DFT results

LDA run on wolframite-type GaTaO4(010) surface, 16.7 Å thin film finished: ionization potential = 7.83 eV
TM run on Sr2MgZn (Fm-3m), (110) surface, 11.2 Å film (remark: doubtful: it includes the strain energy of another functional's geometry) finished: surface energy σ = 0.63 J/m²
r2SCAN run on Ir3Ni5Si8 (#8), V(Ni)^× (next to 2 Ir, 2 Ni and 6 Si), 32-atom supercell, referenced to the pure elements finished: ΔEf = 2.35 eV
GAM run on NiAg2Zn5(100) surface (#139), 6.0 Å thin film (remark: doubtful: it includes the strain energy of another functional's geometry) finished: surface energy σ = 1.06 J/m²
optB88-vdW run on La2Au4GaGe3 (#21), Sn(Ge) (4-fold site), sublattice concentration 1/9 finished: D(E) averaged from about 0.4 eV below to about 0.4 eV above EF = 0.367 states/eV per atom
PBEsol run on Fe2Ir(010) surface (#63), 13.2 Å thin film (remark: not the ground state; doubtful) finished: surface energy σ = 2.73 J/m²
r2SCAN run on TaNb12Sb3 (#47), V(Nb)^× (site 1 of 5), 32-atom supercell, referenced to the pure elements finished: ΔEf = 3.63 eV
EAM (force field) run on Ta (Im-3m) finished: atomic volume = 18.0 Å³ per atom; vs experiment: volume 18.01 Å³/atom (diffraction)
mTASK run on SbTeSe (#12) finished: conduction-band effective mass = 0.26 mₑ
r2SCAN run on Nb2VSe4(010) surface (#12), 8.6 Å thin film (remark: not the ground state) finished: D(E) averaged from about 0.2 eV below to about 0.2 eV above EF = 0.322 states/eV per atom, spin polarization near EF = 65.49 %, largest local spin magnetic moment μ_spin = 2.477 μ_B
r2SCAN run on RuNi3Al4 (Cmmm), Cu substituting for Ru, 1 in 4 finished: D(E) averaged from about 0.4 eV below to about 0.4 eV above EF = 0.427 states/eV per atom
MACE-MPA-0+D3(BJ) (machine-learned potential) run on In2Ga4Te3S3 (Cm) finished: incompressibility = 27 GPa
MS-B86bl run on Mg2RuSn(0001) surface (#194), 8.6 Å thin film finished: D(E) averaged from about 0.2 eV below to about 0.2 eV above EF = 0.597 states/eV per atom
r2SCAN run on BaPdNiZn (R3m) finished: D(E) averaged from about 0.2 eV below to about 0.2 eV above EF = 0.522 states/eV per atom, average vF = 5.438 10⁵ m/s
HSE06 run on ScTi3 (#194), Ti(i)^×, titanium-rich, 24 atoms/cell (remark: doubtful: it includes the strain energy of another functional's geometry) finished: ΔEf = 2.74 eV
PBEsol run on HgZn4S4Se (Cm), neutral Zn vacancy (site 4 of 4), 30-atom cell, from the pure elements finished: ΔEf = 3.85 eV